Task: estimate the DFT (PBEsol) result for chalcopyrite magnesium silicon nitride (ε_biax = -2.4% in the (001) plane) (remark: without LO-TO splitting).
Answer: top zone-centre optical mode 875 1/cm
Experimentally, unstrained MgSiN2 (wurtzite-derived orthorhombic, Pna21) has a highest zone-centre phonon of 1026 cm⁻¹ (powder, Raman).